First-principles data

[GGA-PBEsol] 1T-PtTe2, Co_Pt defect, 1/9 substitution (remark: doubtful: it relaxed to a cell whose proportions differ from the given one's by over 8%): density of states within about 0.4 eV of the Fermi energy = 0.378 states/eV per atom
[GGA-PBEsol] Cu3 Nb2 O8 [P-1, #2] (remark: not the ground state; doubtful: the moment doesn't fit the electron count, so bands are partly filled on this k-mesh): density of states within about 0.4 eV of the Fermi energy = 0.296 states/eV per atom, DOS spin polarization near EF = -8.28 %, largest atomic spin magnetic moment = 0.541 Bohr magnetons; vs observed: ordered moment = 0.89 μB (triclinic, polar helicoidal magnetic phase, powder, for Cu, 1.6 K)
[LDA] C1 Ge5 Sn6 [P1, #1], Bi_Sn defect (site 6 of 6), 1/12 substitution: density of states within about 0.4 eV of the Fermi energy = 0.213 states/eV per atom
[HSE] La6Sn2Te3S [P-1]: density of states within about 0.4 eV of the Fermi energy = 0.338 states/eV per atom
[GGA-PBEsol] Ge2 Ni3 Pd3 Si1 [P31m, #157]: density of states within about 0.4 eV of the Fermi energy = 0.303 states/eV per atom
[r2SCAN+SOC] Nb6CP2 [C2/m]: density of states within about 0.4 eV of the Fermi energy = 0.434 states/eV per atom
[rSCAN] Sr3Mg3Ga8 [C2/m], neutral Mg-on-Sr antisite (site 1 of 2), 28-atom cell: density of states within about 0.4 eV of the Fermi energy = 0.301 states/eV per atom
[HISS] N1 Ti1 V1 [P3m1, #156], neutral v_N defect, 27-atom simulation cell: density of states within about 0.4 eV of the Fermi energy = 0.331 states/eV per atom
[HSE] PtPdAgAl [P4mm], Cd substituting for Al, 1 in 8: density of states within about 0.4 eV of the Fermi energy = 0.219 states/eV per atom
[GGA-PBEsol] SrZn2GeSi [I4mm]: density of states within about 0.4 eV of the Fermi energy = 0.225 states/eV per atom
[SG4] Ti4MoIr3 [Fmmm]: density of states within about 0.4 eV of the Fermi energy = 0.615 states/eV per atom
[r²SCAN] AgCo3IrAl3 [P4mm]: density of states within about 0.4 eV of the Fermi energy = 0.432 states/eV per atom, DOS spin polarization near EF = -32.84 %, largest atomic spin magnetic moment = 2.035 Bohr magnetons